Computed values

Task: estimate the PBEsol result for VPb2 (Fddd).
Answer: cell volume per atom 21.6 Å³ per atom

Task: estimate the MACE-MPA-0 (machine-learned potential) result for Si7Ge2Sn5 (#160).
Answer: cell volume per atom 25.8 Å³ per atom

Q: What does r²SCAN-L give for TaRhCoCu (#216)?
A: The cell volume per atom is 13.5 Å³ per atom.

Q: What does PBEsol give for Fe7InN2 (#123)?
A: The cell volume per atom is 10.6 Å³ per atom.

Q: What does SevenNet-l3i5 (machine-learned potential) give for CuO (#225)?
A: The cell volume per atom is 9.5 Å³ per atom.
Measurements on CuO (C2/c) find a volume of 10.11 Å³/atom (diffraction).

Q: What does PBEsol give for ordered CdSe0.5Te0.5 (#129) (-1.5% strain applied along the [100] axis)?
A: The cell volume per atom is 24.5 Å³ per atom.

Q: What does SCAN give for RuAl2 (#139)?
A: The cell volume per atom is 13.5 Å³ per atom.

Q: What does MACE-MPA-0 (machine-learned potential) give for MoWRu2Co4 (Amm2)?
A: The cell volume per atom is 12.6 Å³ per atom.

Q: What does r2SCAN give for Ta4Fe3 (#191)?
A: The cell volume per atom is 15.0 Å³ per atom.

Task: estimate the r2SCAN result for ordered Hg0.5Zn0.5Se0.25Te0.75 (#115).
Answer: cell volume per atom 30.3 Å³ per atom

Task: estimate the r2SCAN result for Rb2NiPbO4 (#10).
Answer: cell volume per atom 15.0 Å³ per atom

Task: estimate the PBEsol result for SrMg2Ti2O7 (P1) (remark: doubtful: it relaxed to a cell whose proportions differ from the given one's by over 8%).
Answer: cell volume per atom 11.1 Å³ per atom